m-HfO$_2$, +3.6% [100]/[010] shear strain by PBE → mean nearest-neighbor separation 2.076 Å, distance from hafnium to the closest atom in its first coordination shell 2.020 Å, longest Hf bond length in the first coordination shell 2.295 Å
NiTiSi$_2$ (P4/mmm) by PBEsol → heat of formation -0.59 eV/atom
Ni$_5$Y (P6/mmm) by PBEsol → atomic volume 13.0 Å^3/atom; vs observed: volume = 13.58 Å³/atom (diffraction)
CoTiNi2Ge4 (Pm), +2% biaxial strain in the (100) plane by PBE → electronic density of states near the Fermi level (within about 0.2 eV) 0.529 states/eV per atom, total energy per atom referenced to zero strain 2.030 meV atom⁻¹, mean in-plane stress σ$_∥$ (positive = tensile) 1.247 GPa
WTaCAl (R3m) by PBE (remark: without LO-TO splitting) → top zone-centre optical mode 693 1/cm
PdLi$_2$H$_4$ (I4/mmm), biaxially strained by -1.5% in the (001) plane by PBE → total energy per atom referenced to zero strain 1.509 meV atom⁻¹, mean in-plane stress σ$_∥$ (positive = tensile) -1.428 GPa
AlGaB$_2$N$_4$ (P$\bar{6}$m2), under an applied pressure of 2 GPa by PBE0@PBE → computed VBM–CBM gap 4.42 eV
AlSiGeTaO8 (I-4m2), +1% biaxial strain in the (001) plane by r²SCAN → total energy per atom referenced to zero strain 2.594 meV atom⁻¹, mean in-plane stress σ$_∥$ (positive = tensile) 4.441 GPa